Computed values

Co3AuAl4 (space group P4/mmm, No. 123) by DFT-r2SCAN => atomic volume 12.7 Å^3/atom
Ti4AlSb (space group C2/m, No. 12) by DFT-r2SCAN => atomic volume 17.3 Å^3/atom
C15H14N2O2 (space group P-1) by r²SCAN+rVV10 => atomic volume 9.2 Å^3/atom
SrP2S6 (space group C2/c, No. 15) by r²SCAN+rVV10 => atomic volume 24.4 Å^3/atom
HfCoB4 (space group Cmmm, No. 65) by DFT-r2SCAN => atomic volume 8.6 Å^3/atom
LaNi4Ge2 (space group R-3m, No. 166) by DFT-r2SCAN => atomic volume 15.4 Å^3/atom
C17H15NO5 (space group P-1, No. 2) by r²SCAN+rVV10 => atomic volume 9.2 Å^3/atom
K2Li2TiSe4 (space group I-42m, No. 121) by r²SCAN+rVV10 => atomic volume 32.1 Å^3/atom
Rb2Mo2O7 (rubidium dimolybdate) (space group P-1, No. 2) by DFT-r2SCAN => atomic volume 17.6 Å^3/atom; vs experiment: Rb2Mo2O7 (Ama2): volume 17.76 Å³/atom (293 K, diffraction)
ordered Na1.5Li0.5PaSe3 (space group C2/m, No. 12) by r²SCAN+rVV10 => atomic volume 25.5 Å^3/atom
LaRh3Pd2 (space group P6/mmm, No. 191) by DFT-r2SCAN => atomic volume 17.7 Å^3/atom
ZrTaSe4 (space group C2/m, No. 12) by r²SCAN+rVV10 => atomic volume 23.7 Å^3/atom
RaSrCe2O6 (space group P2_1/m, No. 11) by DFT-r2SCAN => atomic volume 16.9 Å^3/atom
RbK2BN2 (space group I4/mmm, No. 139) by DFT-r2SCAN => atomic volume 20.3 Å^3/atom
BaPd4In2 (space group I4/mcm, No. 140) by DFT-r2SCAN => atomic volume 20.9 Å^3/atom
Hg2Mo2TeO9 (space group P2_1/c, No. 14) by DFT-r2SCAN => atomic volume 15.1 Å^3/atom